Calculated properties

Task: estimate the HLE17 result for Ti2In2O7 (C2/m, #12).
Answer: computed E_gap 3.5 eV

Q: What does SevenNet-l3i5 (machine-learned potential) give for Cr2B3 (Cmcm, #63) (-1% axial strain in the [010] direction)?
A: The strain energy per atom is 0.893 meV/atom and the tension-positive uniaxial stress is -3.663 GPa.

Task: estimate the rSCAN result for AlIrZrCa (F-43m, #216).
Answer: directionally averaged hole effective mass (harmonic mean) 0.725 m_e

Task: estimate the PET-OMat-S (machine-learned potential) result for Mn2HgS2Te (I-4m2) (remark: not the ground state).
Answer: K0 45 GPa

Task: estimate the DFT (PBEsol) result for dolomite-type Mg0.5Cd0.5CO3 (R-3, #148) (-1.5% axial strain in the [11-20] direction).
Answer: computed smallest direct gap 4.581 eV

Q: What does DFT (LDA) give for C5Cl3MnO5Sn (P21/c, #14) (biaxial ε∥ = +1%, (001) plane)?
A: The computed smallest direct gap is 3.384 eV.

Q: What does DFT (r2SCAN) give for ordered Cs0.5K0.5CaSb (P4mm, #99) (at the lattice parameters of CsKCa2Bi2)?
A: The computed E_gap is 1.8 eV.

Q: What does EAM (force field) give for PdTa (Pm-3m, #221)?
A: The V/N is 17 Å³ per atom.

Q: What does HSE06+D3(BJ) give for KrF3 (P21/c, #14) (under an applied pressure of 1.5 GPa)?
A: The computed smallest direct gap is 4.914 eV.

Task: estimate the DFT (PBEsol) result for α-MoB2.
Answer: DOS near EF (about ±0.2 eV) 0.482 states/eV per atom and Fermi-surface average of vF 6.568 10⁵ m/s

Q: What does DFT (r2SCAN) give for CuSrSb (P4/nmm, #129) (at the lattice parameters of SrCuBi)?
A: The DOS near EF (about ±0.2 eV) is 0.108 states/eV per atom.

Task: estimate the r2SCANh result for ScOI (C2/m, #12) (biaxial ε∥ = -2%, (100) plane).
Answer: computed E_gap 2.9 eV

Task: estimate the PET-OMat-S (machine-learned potential) result for SnMo2C (R3m, #160).
Answer: V/N 15 Å³ per atom

Q: What does PBEsol+DMFT give for D03 Fe3Ge?
A: The largest screened d-shell local moment in the paramagnetic phase is 2.352 μB and the largest unscreened (instantaneous) d-shell local moment is 2.608 μB.

Task: estimate the DFT (PBEsol) result for Pd2CeCaAs2 (P-3m1, #164).
Answer: density 7.429 g/cm³, average nearest-neighbor distance ⟨dNN⟩ 2.681 Å, length of lattice vector a 4.296 Å, cell length c 7.593 Å and mean Ce-site bond distance (CN = 12) 3.092 Å

Task: estimate the EV93 result for ordered Rb0.5Li1.5S (C2/m, #12).
Answer: CBM effective mass 0.42 m_e

Task: estimate the PET-OMat-S (machine-learned potential) result for Lu3NiGa2Ge3 (P-62m).
Answer: softest optical mode frequency at q = 0 (negative if unstable) 67.97 cm⁻¹

Task: estimate the hybrid DFT (HSE06) result for Co6NiGe (P-6m2, #187) (biaxial ε∥ = -1.5%, (0001) plane) (remark: doubtful: the run may have ended in a false, metastable or unconverged electronic or spin state).
Answer: DOS near EF (about ±0.2 eV) 0.312 states/eV per atom, DOS spin polarization near EF -24.56 % and maximum local spin moment 1.990 μB

Task: estimate the DFT (LDA) result for PuNi3-type Ni3Y.
Answer: DOS near EF (about ±0.4 eV) 1.032 states/eV per atom, DOS spin polarization near EF -4.88 % and maximum local spin moment 0.072 μB
In experiments on it, the ordered moment is 0.073 μB (for Ni, neutron diffraction).

Q: What does v2-sregTM give for BaMg2Au2 (I4/mmm) (+0.75% uniaxial strain along [001])?
A: The computed E_gap is 0.0 eV.

Q: What does PET-OMat-S (machine-learned potential) give for NaLaIn2I6 (R3) (-4.5% uniaxial strain along [0001], other dimensions held)?
A: The strain energy per atom is 4.072 meV/atom and the tension-positive uniaxial stress is -0.633 GPa.

Task: estimate the DFT (r2SCAN) result for Al4Pd3CoSr2 (P-4m2, #115).
Answer: net magnetic moment μ 0.1 Bohr magnetons per atom

Q: What does hybrid DFT (HSE06) give for ScMnGe (P4/nmm)?
A: The net magnetic moment μ is 1.3 Bohr magnetons per atom.

Q: What does HSE06+D3(BJ) give for C2N2O6S2 (C2/c, #15) (under an applied pressure of 4.5 GPa)?
A: The computed E_gap is 5.3 eV.

Q: What does MACE-MPA-0 (machine-learned potential) give for Ti3IrPt2Si3 (P3m1)?
A: The softest optical mode frequency at q = 0 (negative if unstable) is 46.73 cm⁻¹.

Q: What does rVV10 give for C10H6Cl2CuI4N2 (P-1)?
A: The net magnetic moment μ is 0.0 Bohr magnetons per atom.

Q: What does DFT (r2SCAN) give for Ca2Ir4InGe3 (P-4m2) (-3.6% uniaxial strain along [001])?
A: The DOS near EF (about ±0.2 eV) is 0.415 states/eV per atom, the strain energy per atom is 7.630 meV/atom and the tension-positive uniaxial stress is -3.807 GPa.

Q: What does AM05 give for NaFeH3 (P63/mmc) (spins 90° spiral)?
A: The net magnetic moment μ is 0.0 Bohr magnetons per atom.

Task: estimate the DFT (PBEsol) result for Ir6CrMo (P4/mmm, #123) (-3% axial strain in the [100] direction).
Answer: DOS near EF (about ±0.2 eV) 0.652 states/eV per atom, DOS spin polarization near EF 39.48 %, maximum local spin moment 1.893 μB, strain energy per atom 26.45 meV/atom and tension-positive uniaxial stress -20.98 GPa

Q: What does DFT (PBEsol) give for IrHfSb (P-42m, #111)?
A: The DOS near EF (about ±0.4 eV) is 0.322 states/eV per atom, the modulus of rigidity (Hill average) is 64.77 GPa, the Hill-averaged Young's modulus is 170.6 GPa, the Γ-point frequency of the computational cell's topmost phonon branch is 200.9 cm⁻¹, the relative energy E_rel (reference: F-43m ordering) is 260.7 meV/atom and the νH is 0.317.

Q: What does PET-OMAD-S (machine-learned potential) give for Cd2PbSe2Te (P3m1, #156)?
A: The C44 is 29.08 GPa, the νH is 0.319, the longitudinal sound velocity vl (polycrystalline) is 3.353 km s⁻¹, the transverse acoustic velocity vT in polycrystalline form is 1.728 km s⁻¹ and the ΘD (elastic) is 195.1 K.

Task: estimate the DFT (r2SCAN) result for GaMgF5 (C2/c, #15) (biaxial ε∥ = -1.2%, (100) plane).
Answer: CBM effective mass 0.57 m_e